Computed values

r2SCAN+rVV10 run on ZrGeTe (No. 129), -1.2% uniaxial strain along [001] finished: average volume per atom = 21.5 A^3/atom; vs measured: unstrained ZrGeTe (P4/nmm): volume 21.42 Å³/atom (diffraction)
PBEsol run on Pd2Ni2SiGe3 (No. 6) finished: average volume per atom = 14.2 A^3/atom
rSCAN run on Ta4NbVC2N4 (No. 156) (remark: doubtful: it includes the strain energy of another functional's geometry) finished: formation energy per atom = -0.99 eV atom⁻¹
PBEsol run on SnPb3S2Se2, 2D form (remark: doubtful) finished: E_vac − E_VBM = 4.51 eV
PBEsol run on TiWN2 (No. 166), at 8 GPa finished: average volume per atom = 9.4 A^3/atom
r2SCAN+rVV10 run on SnPtSe4 (C2/m) (remark: doubtful: it includes the strain energy of another functional's geometry) finished: formation energy per atom = -0.44 eV atom⁻¹
PET-OMAD-S+D3(BJ) (machine-learned potential) run on β-GaS, +1.5% uniaxial strain along [1-100] finished: strain energy per atom = 1.588 meV/atom, axial stress under uniaxial loading (tensile positive) = 1.617 GPa
LDA run on Ag4CuAl5 (P-6m2), -2.25% uniaxial strain along [0001], other dimensions held finished: N(E) within ~0.2 eV of EF = 0.266 states/eV per atom
rev-vdW-DF2 run on Na4H3F (No. 221), -0.5% uniaxial strain along [110] finished: average electron effective mass = 0.42 m₀
PBEsol run on CsTiBr3 (No. 194), +1% biaxial strain in the (0001) plane (remark: doubtful: the k-mesh, or the interpolation on it, may be too coarse) finished: highest spin magnetic moment among all atomic sites = 1.050 Bohr magnetons
HSE03 run on FeCl2, sheet finished: highest spin magnetic moment among all atomic sites = 3.651 Bohr magnetons
MACE-MPA-0 (machine-learned potential) run on α-ZrSi (Pnma) finished: average volume per atom = 17.6 A^3/atom; vs measured: volume 17.41 Å³/atom (diffraction)
PBE run on Mo2CoNi (No. 10), on the lattice of Fe2CoNi finished: mean nearest-neighbor separation = 2.449 Å, average nearest-neighbor distance at the 14-coordinate Mo site = 2.621 Å
PBE run on cubic perovskite SrRuO3, at 10 GPa finished: net magnetic moment μ = 0.29 Bohr magnetons per atom; vs measured: SrRuO3 (GdFeO3-type orthorhombic perovskite, Pnma) at ambient pressure: saturation moment per atom 0.32 μB (approximate)
LAK run on hexagonal FeTe (P63/mmc), started as Pnma (remark: doubtful: it includes the strain energy of another functional's geometry) finished: relative energy vs. the P63/mmc polymorph = 5.42 meV/atom
r2SCAN+D3(BJ) run on InGaSe2 (No. 160) finished: average volume per atom = 26.9 A^3/atom
GFN1-xTB (tight binding) run on wurtzite BP, +0.5% biaxial strain in the (0001) plane (remark: without LO-TO splitting) finished: ω_max(Γ) = 780 cm^-1; vs measured: unstrained BP (zinc blende, F-43m): highest zone-centre phonon 794 cm⁻¹ (300 K, Raman scattering)
vdW-DF-C09 run on Sr2ZrSnO6 (Fm-3m) (remark: doubtful: it includes the strain energy of another functional's geometry) finished: formation energy per atom = -3.06 eV atom⁻¹
PBEsol run on K3Ta2NbO9 (P4/mmm), +4.5% shear strain between [100] and [001] finished: mean nearest-neighbor separation = 2.144 Å, minimum distance from Ta to its nearest neighbors = 1.992 Å, distance from tantalum to the furthest atom in its first coordination sphere = 1.994 Å
PET-OMAD-S (machine-learned potential) run on Mg2SnSiAs4 (No. 82), -3% biaxial strain in the (110) plane finished: strain energy per atom = 12.46 meV/atom, avg. in-plane stress (+ = tension) = -2.552 GPa
PBE+D3(BJ) run on Ta2NbTe6 (Cm), +0.75% biaxial strain in the (100) plane finished: average volume per atom = 25.3 A^3/atom
PBE run on hydrophilite (CaCl2), -2.4% biaxial strain in the (010) plane (remark: without LO-TO splitting) finished: ω_max(Γ) = 241 cm^-1
PET-MAD-S 1.6 (machine-learned potential) run on Ga8P3As3Sb2 (Pm) finished: bulk modulus = 64 GPa
MACE-MPA-0 (machine-learned potential) run on In2GaP3 (No. 156) finished: average volume per atom = 24.8 A^3/atom